Simulation summary

RbYV₂O₆ in #123
functional: PBE
calculated bandgap: 0.00 eV

WTiAl₁₀ in #149, uniaxially strained by -3% along [0001], zero transverse strain
functional: PBEsol
nearest-neighbor distance averaged over all atoms: 2.707 Å
shortest bond length from Al to its first coordination sphere: 2.696 Å
d_max from Al to its first coordination shell: 2.867 Å

ordered Sn₀.₀₆₂₅Si₀.₂₅Ge₀.₆₈₇₅ in #6, biaxially strained by -1% in the (010) plane
functional: r2SCAN
V/N: 22.4 Å^3/atom

SnGe5C2 in P3m1
functional: r2SCAN
electronic density of states near the Fermi level (within about 0.2 eV): 0.338 states/eV per atom

Ba₂ZrTiO₆ in #123, biaxially strained by -1.5% in the (001) plane
functional: PET-OMAD-S+D3(BJ) (machine-learned potential)
strain energy: 7.124 meV per atom
mean in-plane stress (negative in compression): -5.898 GPa

PbCaZr₂O₆ in #121
functional: MACE-MPA-0 (machine-learned potential)
remark: without LO-TO splitting
highest optical phonon frequency at Γ: 763 cm^-1

AuScSSe in #25
functional: PBE+D3(BJ)
density ρ: 7.388 g cm⁻³
nearest-neighbor distance averaged over all atoms: 2.526 Å
a: 4.103 Å
b-axis length: 4.638 Å
c: 4.169 Å
mean Sc-site bond distance (CN = 8): 2.866 Å

CdCoF₄ in #65, cell parameters taken from MgCoF₄
functional: PBEsol
total magnetic moment per atom: 0.50 μB/atom

Ga₅AlN₆ in #157
functional: vdW-DF-cx
remark: doubtful: it includes the strain energy of another functional's geometry
formation enthalpy: -0.90 eV atom⁻¹

V₂O₃ in #166
functional: PBEsol
compression modulus: 83 GPa
experimental value: V2O3 (R-3c): bulk modulus = 175 GPa (powder, X-ray diffraction under hydrostatic compression)

NiCoB₂ in #31
functional: PET-OMat-S (machine-learned potential)
compression modulus: 277 GPa

Sr₂TiRuO₆ in #87, +3% uniaxial deformation along [001]
functional: SevenNet-0 (machine-learned potential)
strain energy: 5.676 meV per atom
applied uniaxial stress (σ > 0 for tension): 4.795 GPa

InAlPSb in #115
functional: SevenNet-l3i5 (machine-learned potential)
C44: 28.51 GPa

InScO3 in P63/mmc, -1% biaxial strain in the (0001) plane
functional: r2SCAN
calculated bandgap: 3.14 eV

W5Mo2 in C2/m, -0.8% biaxial strain in the (010) plane
functional: MACE-MPA-0 (machine-learned potential)
V/N: 15.8 Å^3/atom

Ba₂PbSb₂ in #36
functional: LDA
formation enthalpy: -0.87 eV atom⁻¹

MoNb in #123
functional: PBE
remark: without LO-TO splitting
highest optical phonon frequency at Γ: 247 cm^-1

HfPtSi₂ in #31, biaxially strained by +3% in the (100) plane
functional: r2SCAN
electronic density of states near the Fermi level (within about 0.2 eV): 0.254 states/eV per atom

Bi₃Sb in #6, +0.75% uniaxial deformation along [001]
functional: LDA
strain energy: 0.333 meV per atom
applied uniaxial stress (σ > 0 for tension): 0.429 GPa

rock-salt ScN in #225
functional: PBE
remark: without LO-TO splitting
highest optical phonon frequency at Γ: 283 cm^-1
experimental value: ScN (Fm-3m): highest zone-centre phonon = 340.7 cm⁻¹ (film, spectroscopic ellipsometry)

Nb5S4 in I4/m
functional: PET-OMat-S (machine-learned potential)
V/N: 17.5 Å^3/atom

MnNiCl₂I₂ in #8, +2.4% uniaxial deformation along [001]
functional: LDA
V/N: 23.1 Å^3/atom

SiC in Cm
functional: PBEsol
formation enthalpy: 0.58 eV atom⁻¹
experimental value: SiC (phase not stated): formation enthalpy = -66.98 kJ/mol (298 K)

AuCdIn8 in C222
functional: LDA
remark: doubtful: it includes the strain energy of another functional's geometry
formation enthalpy: -0.03 eV atom⁻¹

SnBiSbSe₄ in #160
functional: LDA
V/N: 25.4 Å^3/atom

ordered Si₀.₅Ge₀.₅ in #160, biaxially strained by +0.8% in the (0001) plane
functional: PET-MAD-S 1.6 (machine-learned potential)
remark: without LO-TO splitting
highest optical phonon frequency at Γ: 453 cm^-1
experimental value: Si0.5Ge0.5 (diamond-type random alloy, Fd-3m): highest zone-centre phonon = 490 cm⁻¹ (film, 300 K, Raman scattering)

LiCaGaF₆ in #163
functional: PBE
a: 5.162 Å
c: 9.880 Å
density ρ: 3.361 g cm⁻³
nearest-neighbor distance averaged over all atoms: 1.981 Å
experimental value: a = 5.1 Å (LiCaAlF6 type)

TiFePdSi₂ in #119
functional: PET-OMat-S (machine-learned potential)
V/N: 14.2 Å^3/atom

AlTaN₂O in #12
functional: SevenNet-l3i5 (machine-learned potential)
formation enthalpy: -1.44 eV atom⁻¹

CaAgGaSb₂ in #156
functional: PBEsol
electronic density of states near the Fermi level (within about 0.2 eV): 0.288 states/eV per atom

YSiGeNbS₈ in #119, biaxially strained by -2% in the (001) plane
functional: HSE06@PBE
calculated bandgap: 1.80 eV

WSSe in #187, ordering with P6̄m2 symmetry, 5% of pairs unlike
functional: PBEsol
remark: doubtful: it includes the strain energy of another functional's geometry
formation enthalpy: -0.75 eV atom⁻¹